Simulation summary

According to PBEsol, RuNi6Cu [P4/mmm] has a density of states within about 0.2 eV of the Fermi level of 1.551 states/eV per atom, a spin polarisation near the Fermi level of -9.72 %, a shear modulus (Hill average) of 103.5 GPa, a Young's modulus (Hill average) of 270.9 GPa, an elastic constant C11 of 324.4 GPa and an elastic constant C12 of 192.9 GPa.
At the r²SCAN level, PbCdAg2O4 [P2/m] (constrained to the Na2CdPbO4 lattice) shows a density of states within about 0.2 eV of the Fermi level of 0.260 states/eV per atom.
At the HISS level, Mn3Pt2Fe3 [R-3m] (at 3 GPa) (remark: not the ground state; doubtful: the run may have ended in a false, metastable or unconverged electronic or spin state) shows a density of states within about 0.2 eV of the Fermi level of 0.205 states/eV per atom, a spin polarisation near the Fermi level of 13.75 % and a largest spin moment on one atom of 4.016 μB.
At the HSE06 level, GaAuLaCa [F-43m] shows a density of states within about 0.2 eV of the Fermi level of 0.473 states/eV per atom and a mean Fermi velocity of 6.466 10⁵ m/s.
According to PBEsol, AuSbTe2 [Amm2] has a density of states within about 0.2 eV of the Fermi level of 0.396 states/eV per atom and a mean Fermi velocity of 8.992 10⁵ m/s.
Experiment gives unstrained Ni (Fm-3m) an ordered moment of 0.62 μB (for Ni, neutron scattering). At the LDA level, hcp Ni [P63/mmc] (+3% uniaxial strain along [0001], other dimensions held) shows a density of states within about 0.2 eV of the Fermi level of 1.988 states/eV per atom, a mean Fermi velocity of 2.181 10⁵ m/s, a spin polarisation near the Fermi level of -81.74 % and a largest spin moment on one atom of 0.625 μB.
According to TM, Zr3Se5Te [R3] (-4.5% biaxial strain in the (0001) plane, other dimensions held) has a density of states within about 0.2 eV of the Fermi level of 0.172 states/eV per atom.
At the vdW-DF-cx level, Y2TaMoCSi2 [Cm] shows a density of states within about 0.2 eV of the Fermi level of 0.408 states/eV per atom.
At the PBEsol level, Co3Mo [P4/mmm] (remark: doubtful) shows a density of states within about 0.2 eV of the Fermi level of 1.097 states/eV per atom.
At the HSE12s level, Al2Ru [Fm-3m] (constrained to the PtAl2 lattice) shows a density of states within about 0.2 eV of the Fermi level of 0.355 states/eV per atom and a mean Fermi velocity of 9.225 10⁵ m/s.
According to PBEsol, LuFeSi [P4/nmm] has a density of states within about 0.2 eV of the Fermi level of 0.857 states/eV per atom, a shear modulus (Hill average) of 66.54 GPa, a Young's modulus (Hill average) of 167.9 GPa, an elastic constant C11 of 220.8 GPa, an elastic constant C12 of 62.62 GPa and an elastic constant C13 of 82.32 GPa.
At the HSE06 level, Zn6AgTi [P4/mmm] shows a density of states within about 0.2 eV of the Fermi level of 0.264 states/eV per atom.